At the r²SCAN level, Ti3Zn2Ga in Cmmm shows a computed VBM–CBM gap of 0.00 eV. At the HSE06 level, Ag2MgGeO4 in I-4 shows a computed VBM–CBM gap of 1.98 eV. At the HSE06 level, Li2CaGeO4 in I-42m shows a computed VBM–CBM gap of 6.21 eV. According to HSE06, Sc2Se2S in C2/m has a computed VBM–CBM gap of 1.45 eV. According to r²SCAN, MoSi2-type Ti2Zn in I4/mmm has a computed VBM–CBM gap of 0.00 eV. According to r²SCAN, Nb3Ni3C in Fd-3m has a computed VBM–CBM gap of 0.00 eV. According to HSE06, InAsTe3 in R3m has a computed VBM–CBM gap of 0.09 eV. According to HSE06, KSbP2S6 in P21 has a computed VBM–CBM gap of 3.17 eV. Experiment gives it a band gap of 2.9 eV (powder, 295 K, UV-vis diffuse reflectance). At the HSE06 level, cryolite-type Na3InF6 shows a computed VBM–CBM gap of 7.64 eV. At the r²SCAN level, cryolite-type Na3ScCl6 shows a computed VBM–CBM gap of 4.48 eV. At the r²SCAN level, Ra6Sr7H26 in C2/m shows a computed VBM–CBM gap of 2.33 eV. At the PBEsol level, V5Ge4 in Pnma shows a computed VBM–CBM gap of 0.00 eV. At the r²SCAN level, ScF3 in Pm-3m shows a computed VBM–CBM gap of 6.98 eV. According to HSE06, AlV3O9 in C2/c has a computed VBM–CBM gap of 3.90 eV. At the HSE06 level, MgAl2Se4 in I-4 shows a computed VBM–CBM gap of 3.78 eV. According to r2SCAN+rVV10, K2MgBr4 in Cmmm has a computed VBM–CBM gap of 4.57 eV. According to r²SCAN, Sr3BiO6 in R-3 has a computed VBM–CBM gap of 0.00 eV. According to r²SCAN, Ho2Co2GeC in Immm (remark: 4f levels left out) has a computed VBM–CBM gap of 0.00 eV. At the r²SCAN level, Ba4Bi2O9 in P63/mmc shows a computed VBM–CBM gap of 2.40 eV. According to HSE06, Gd2SCl4 in C2/c has a computed VBM–CBM gap of 4.68 eV. According to G0W0 with spin-orbit coupling, CdZnTeSe in R3m has a computed VBM–CBM gap of 1.68 eV. According to G0W0 with spin-orbit coupling, Sr3(BO3)2 in R-3c has a computed VBM–CBM gap of 7.38 eV. At the HSE06 level, wurtzite CuI shows a computed VBM–CBM gap of 2.71 eV. Experimentally, CuI (F-43m) has a band gap of 2.9 eV (298 K, direct). According to r2SCAN+rVV10, V9Te8 in P1 has a computed VBM–CBM gap of 0.00 eV.